Simulation summary

Formula	Space group	Theory	V/N [Å³/atom]	measured
Cs2 Cu1 O12 Pu3	P-1, #2	r2SCAN+U	17.3	-
La6Ni2N	P21/c	r²SCAN	27.1	-
H1 N1 Ti2	P3m1, #156	r²SCAN	9.6	-
Br6 Na1 Sr2 Tl1	R3, #146	r2SCAN+rVV10	35.8	-
Br12 N1 Sc7	R-3, #148	r2SCAN+rVV10	24.3	-
Mn2 Ni1 Pd5	I4/mmm, #139	r²SCAN	14.3	-
Ag2 Cd1 O4	I4_1/amd, #141	r²SCAN	14.4	-
Bi1 C1 Na2 O7 P1	P2_1/m, #11	r²SCAN	14.2	-
O12 Pm6 Re1	R-3, #148	r²SCAN	14.8	-
Br8 Ca2 Sc1 Tl1	P2/m, #10	r2SCAN+rVV10	32.6	-
Al1 Ge1 La1	I4_1md, #109	r²SCAN	23.6	volume 23.23 Å³/atom (diffraction)
Be1 F6 Li2 Na1	C2/c, #15	r²SCAN	12.2	-
C1 I1 U1	C2/m, #12	r2SCAN+rVV10	24.3	-
Br6 K1 Pb1 Pt1	P1, #1	r2SCAN+rVV10	29.9	-
Ac3 Bi1 K4 O8	R-3m, #166	r²SCAN	19.4	-
Cl6 Na1 Np1 Rb2	P2_1/c, #14	r2SCAN+U	31.1	-
Ag2 In1 Pt1 Sc4	R-3m, #166	r²SCAN	19.9	-
Ba3 Mg3 Zn2	Cmcm, #63	r²SCAN	33.0	-
Be12 Mn1	I4/mmm, #139	r²SCAN	8.2	-
Au1 Ba2 Pt3 Sb4	P-4m2, #115	r2SCAN+rVV10	24.4	-
B2 Er1 Ir3	P6/mmm, #191	r²SCAN	13.2	B2 Er1 Ir3 (C2/m): volume 13.11 Å³/atom (diffraction)
Ni1 Te4 V2	C2/m, #12	r²SCAN	23.2	-
Ca1 In3 La2	P-3m1, #164	r²SCAN	30.2	-
C36H36Fe2O2S2Sn	P1, #1	r2SCAN+rVV10	9.5	-
B1 Cl12 Y7	R-3, #148	r2SCAN+rVV10	25.2	-
LaYFe2Si2	P4mm	r²SCAN	19.5	-
F5 Fr3 Li2	Fmm2, #42	r²SCAN	20.6	-
Ce1 Fr1 Se3 Zn1	Cmcm, #63	r2SCAN+rVV10	32.4	-
Ga4 Mg7	P-6m2, #187	r²SCAN	20.0	-
Au3 Bi1 Ca2	Pmm2, #25	r²SCAN	24.2	-
Mg2 Ni9 V1	P4/mmm, #123	r²SCAN	11.4	-
Be1 Na1 Se3 V1	Cmcm, #63	r²SCAN	20.3	-